Computed values

formula  space group  case  lab value  theory  result
Fe3CoNi6  P21/m  -  -  DFT (r2SCAN)  lattice constant a 6.620 Å; lattice constant b 4.041 Å; lattice constant c 8.643 Å; density 8.794 g/cm³; mean distance to the nearest neighbour 2.449 Å; β of the conventional cell 109.1 °
LaPtNiAl  R3m  -  -  DFT (r2SCAN)  lattice constant a 4.263 Å; lattice constant c 15.13 Å
ordered Cd0.5Hg0.5Te  Pnma  -  -  DFT (PBEsol)  lattice constant a 11.62 Å; lattice constant b 4.602 Å; lattice constant c 12.03 Å; density 5.870 g/cm³; mean distance to the nearest neighbour 2.753 Å; shortest distance between two atoms 2.748 Å
TiTa5Pt2  P-4m2  -  -  DFT (r2SCAN)  lattice constant a 5.154 Å; lattice constant c 5.108 Å
HfCl2Br2  P2/c  -  -  r2SCAN+D3(BJ)  lattice constant a 6.340 Å; lattice constant b 7.949 Å; lattice constant c 6.194 Å
HfFeNiSi2  I-4m2  Zn dopant on a Si site, 1/10 substitution  -  DFT (r2SCAN)  lattice constant a 3.730 Å; lattice constant c 9.603 Å; mean distance from the doped site to its 5 nearest neighbours 2.329 Å; change in volume per atom 0.784 %
BaIrGa2  P63/mmc  Pb dopant on a Ga site, 1/16 substitution  -  DFT (r2SCAN)  lattice constant a 4.324 Å; lattice constant c 11.86 Å; mean distance from the doped site to its 6 nearest neighbours 2.905 Å; change in volume per atom 1.261 %
FeCoNiGa  I-4m2  Ru dopant on a Co site, 1/8 substitution  -  DFT (PBEsol)  lattice constant a 3.725 Å; lattice constant c 6.559 Å; mean distance from the doped site to its 12 nearest neighbours 2.570 Å; change in volume per atom 1.268 %
Ti2GaGe3  Pm  -  -  DFT (r2SCAN)  lattice constant a 3.655 Å; lattice constant b 3.672 Å; lattice constant c 7.332 Å; density 6.678 g/cm³; mean distance to the nearest neighbour 2.608 Å; mean distance from Ge to its 12 nearest neighbours 2.875 Å
GaAl5GeBN8  Fmm2  far pair  -  DFT (r2SCAN)  lattice constant a 12.13 Å; lattice constant b 12.53 Å; lattice constant c 8.522 Å; shortest distance between the two Ge atoms 4.046 Å
Ta2AgCuAl2  Pm  -  -  DFT (r2SCAN)  lattice constant a 5.044 Å; lattice constant b 8.208 Å; lattice constant c 5.103 Å
Zr8C5N3  R-3m  B dopant on a C site (site 2 of 3), 1/10 substitution  -  DFT (r2SCAN)  lattice constant a 6.614 Å; lattice constant c 16.20 Å; mean distance from the doped site to its 6 nearest neighbours 2.359 Å; change in volume per atom 0.686 %
La3RhPt2In3  P31m  Al dopant on an In site, 1/9 substitution  -  DFT (r2SCAN)  lattice constant a 7.731 Å; lattice constant c 4.105 Å; mean distance from the doped site to its 12 nearest neighbours 3.152 Å; change in volume per atom -0.947 %
Pb2CGe  R3m  N dopant on a C site, 25% N-doped  -  DFT (r2SCAN)  lattice constant a 4.114 Å; lattice constant c 20.77 Å; mean distance from the doped site to its 4 nearest neighbours 2.420 Å; change in volume per atom 0.659 %
ZrPdTe4  P-3m1  -  -  r2SCAN+rVV10  lattice constant a 4.007 Å; lattice constant c 12.12 Å
Ba2Pd3Ga4Sn  C222  Al dopant on a Ga site (site 1 of 3), 1/12 substitution  -  DFT (r2SCAN)  lattice constant a 6.351 Å; lattice constant b 6.389 Å; lattice constant c 10.97 Å; mean distance from the doped site to its 4 nearest neighbours 2.566 Å; change in volume per atom -0.033 %
Zn4SSeTe2  I-4  O substituting for Se, 1 in 4  -  DFT (r2SCAN)  lattice constant a 5.764 Å; lattice constant c 11.41 Å; mean distance from the doped site to its 4 nearest neighbours 2.066 Å; change in volume per atom -3.694 %
Sr2CaRuO6  P21/c  -  -  DFT (r2SCAN)  lattice constant a 5.735 Å; lattice constant b 5.834 Å; lattice constant c 9.931 Å
PdNiCu  I4mm  -  -  DFT (PBEsol)  lattice constant a 2.651 Å; lattice constant c 10.38 Å
WRh3  P63/mmc  Zn dopant on a Rh site, 1/18 substitution  -  DFT (r2SCAN)  lattice constant a 5.474 Å; lattice constant c 4.357 Å; mean distance from the doped site to its 12 nearest neighbours 2.715 Å; change in volume per atom 0.066 %
Ba2PI  R-3m  -  a = 4.68, c = 24.69 Å (anti-α-NaFeO2 type), density 4.48 g/cm³ (anti-α-NaFeO2 type)  hybrid DFT (HSE06)  lattice constant a 4.747 Å; lattice constant c 25.02 Å; density 4.414 g/cm³; mean distance to the nearest neighbour 3.330 Å; shortest distance between two atoms 3.199 Å
La3Ru2Zn9  C2/m  -  -  DFT (r2SCAN)  lattice constant a 13.11 Å; lattice constant b 9.634 Å; lattice constant c 4.433 Å
Ta2Cu3  I4/mmm  Ni dopant on a Cu site (next to 8 Cu and 4 Ta), 1/15 substitution  -  DFT (r2SCAN)  lattice constant a 2.767 Å; lattice constant c 18.44 Å; mean distance from the doped site to its 12 nearest neighbours 2.649 Å; change in volume per atom -0.361 %
SnSi2Ge3  P-4m2  C dopant on a Ge site (site 2 of 4), 1/12 substitution  -  DFT (r2SCAN)  lattice constant a 3.976 Å; lattice constant c 16.92 Å; mean distance from the doped site to its 4 nearest neighbours 2.023 Å; change in volume per atom -5.550 %
L21 Rh2NiSn  -  Ag dopant on a Rh site, 1/16 substitution  -  DFT (PBEsol)  lattice constant a 6.121 Å; mean distance from the doped site to its 8 nearest neighbours 2.682 Å; change in volume per atom 0.661 %
Na2ZnSiSe4  I-4  -  -  DFT (PBEsol)  lattice constant a 6.652 Å; lattice constant c 9.089 Å; density 3.760 g/cm³; mean distance to the nearest neighbour 2.459 Å; shortest distance between two atoms 2.282 Å
SrCaHf2O6  Imm2  -  -  DFT (r2SCAN)  lattice constant a 5.758 Å; lattice constant b 8.041 Å; lattice constant c 5.730 Å
stannite-type Cu2HgGeS4  -  P dopant on a Ge site, 1/4 substitution  -  DFT (r2SCAN)  lattice constant a 5.576 Å; lattice constant c 10.19 Å; mean distance from the doped site to its 4 nearest neighbours 2.109 Å; change in volume per atom -0.441 %
Co2AgCu  P3m1  -  -  DFT (r2SCAN)  lattice constant a 2.619 Å; lattice constant c 25.66 Å
half-Heusler TiPtGe  F-43m  Ni dopant on a Ti site, 1/8 substitution  -  DFT (r2SCAN)  lattice constant a 5.940 Å; mean distance from the doped site to its 4 nearest neighbours 2.562 Å; change in volume per atom -0.489 %
2H-indium arsenide  -  Ta dopant on an In site, 1/18 substitution  -  DFT (r2SCAN)  lattice constant a 4.310 Å; lattice constant c 7.080 Å; mean distance from the doped site to its 4 nearest neighbours 2.540 Å; change in volume per atom -0.001 %
calcium peroxide  Pna21  -  a = 7.103, b = 3.594, c = 5.926 Å (synchrotron powder X-ray diffraction, on the paper's own axes); CaO2 (I4/mmm): density 3.23 g/cm³  hybrid DFT (HSE06)  lattice constant a 7.098 Å; lattice constant b 3.600 Å; lattice constant c 5.899 Å; density 3.176 g/cm³; mean distance to the nearest neighbour 1.776 Å; shortest distance between two atoms 1.476 Å